| compound | symmetry | functional | remark | result | observed |
|---|---|---|---|---|---|
| titanium nitride (100)/cubic cesium lead bromide (100) | - | r2SCAN+rVV10 with HSE06 band edges | this method failed a lab check: a barrier's change between two metals on one substrate | hole barrier 1.38 eV | - |
| Pm-3m TlBr(110) on P21/c La2SiO5(010) | - | r2SCAN+rVV10 with HSE06 band edges | - | valence offset (film less substrate) 1.58 eV; conduction offset (film less substrate) -2.81 eV | - |
| platinum(111) on a silver hexafluorotantalate (102) substrate | - | r2SCAN+rVV10 | - | shortest distance across 2.35 Å; interface dipole -1.44 eV | - |
| monoclinic HZO(001) [ferroelectric hafnia (100)] on a zinc thiogallate (100) substrate, lattice match 2 | - | r2SCAN+rVV10 | - | work of separation 1.36 J/m²; shortest distance across 1.84 Å; interface dipole -0.899 eV | - |
| gold(001)/calcium fluoride (110) (fluorite structure) interface | - | r2SCAN+rVV10 with HSE06 band edges | - | electron barrier 5.38 eV | - |
| molybdenum(111) on a LiGa(111) substrate | - | r2SCAN+rVV10 | - | work of separation 3.43 J/m²; shortest distance across 2.62 Å; contact potential 0.877 eV | - |
| BiOCl on GaS | - | r2SCAN+rVV10 with HSE06 band edges | this method failed a lab check: barrier for holes | hole barrier from the lower sheet into the upper 1.37 eV | - |
| YGe(001) on an antimony telluride (0001) substrate | - | r2SCAN+rVV10 | this method failed a lab check: work of separation | work of separation 0.781 J/m² | - |
| P63mc BeO(10-10) on P212121 BaSiO3(001) | - | r2SCAN+rVV10 | - | work of separation 1.53 J/m²; shortest distance across 1.64 Å; interface dipole 1.92 eV | - |
| P4132 Nb3Al2C(110) on R-3m Bi(01-12) | - | r2SCAN+rVV10 | - | work of separation 1.76 J/m²; shortest distance across 2.74 Å; contact potential -0.104 eV | - |
| KTbS₂(0001) covered by La₃TaO₇(110) | - | r2SCAN+rVV10 with HSE06 band edges | 4f levels left out | valence offset (film less substrate) -0.191 eV; conduction offset (film less substrate) 1.60 eV | - |
| dolomite-type barium titanium borate | - | r2SCAN | - | volume 12.0 Å³ per atom | volume 11.92 Å³/atom (diffraction) |
| triiron aluminide (111) on a rhombohedral alumina(0001) substrate | - | r2SCAN+rVV10 | - | shortest distance across 2.11 Å; interface dipole 1.01 eV | - |
| cubic germanium telluride (100) covered by barium oxide (100) | - | r2SCAN+rVV10 with HSE06 band edges | - | valence offset (film less substrate) -1.95 eV; conduction offset (film less substrate) 0.998 eV | - |
| F-43m AlAs(100) on I4mm Pb2ZrTiO6(110) [perovskite (100)] | - | r2SCAN+rVV10 | - | work of separation 1.77 J/m²; shortest distance across 1.83 Å; interface dipole 2.17 eV | - |
| AgCdAlTe₃ | I-42d | DD-r2SCANH with spin-orbit coupling | - | computed band gap 1.82 eV | - |
| interface of ZnCdSe (Zn content 37.5%) with Zn₀.₅₆₂₅Cd₀.₄₃₇₅S₀.₃₁₂₅Se₀.₆₈₇₅, coherently strained to (001)-oriented InP | - | HSE06+SOC | - | electron barrier from the first layer into the second 0.182 eV; hole barrier from the first layer into the second 0.0920 eV; computed first layer's gap 1.62 eV; computed second layer's gap 1.89 eV | - |
| gallium phosphide (110) covered by gadolinium stannate (110) | - | r2SCAN+rVV10 with HSE06 band edges | 4f levels left out | valence offset (film less substrate) -2.60 eV; conduction offset (film less substrate) -0.262 eV | - |
| silver indium sulfide (101) on a tetragonal barium titanate (110) substrate, lattice match 2 | - | r2SCAN+rVV10 | - | work of separation 0.821 J/m²; shortest distance across 2.13 Å; interface dipole 1.43 eV | - |
| CH/tungsten disulfide van der Waals heterostructure | - | r2SCAN+rVV10 with HSE06 band edges | this method failed a lab check: barrier for holes | hole barrier from the lower sheet into the upper -0.467 eV | - |
| lanthanum gallate (100) on a copper indium sulfide (110) substrate | - | r2SCAN+rVV10 | - | work of separation 1.23 J/m²; shortest distance across 2.10 Å; interface dipole -1.09 eV | - |
| iron diarsenide (101) on a strontium oxide (100) substrate | - | r2SCAN+rVV10 | - | work of separation 0.759 J/m²; shortest distance across 2.00 Å; interface dipole 3.03 eV | - |
| barium magnesium tungstate (100) covered by CZTSe(100) | - | r2SCAN+rVV10 with HSE06 band edges | - | valence offset (film less substrate) 2.13 eV; conduction offset (film less substrate) -1.40 eV | - |
| A15 tungsten(110) on a gold(110) substrate | - | r2SCAN+rVV10 | - | work of separation 4.26 J/m²; shortest distance across 2.67 Å; contact potential -0.908 eV | - |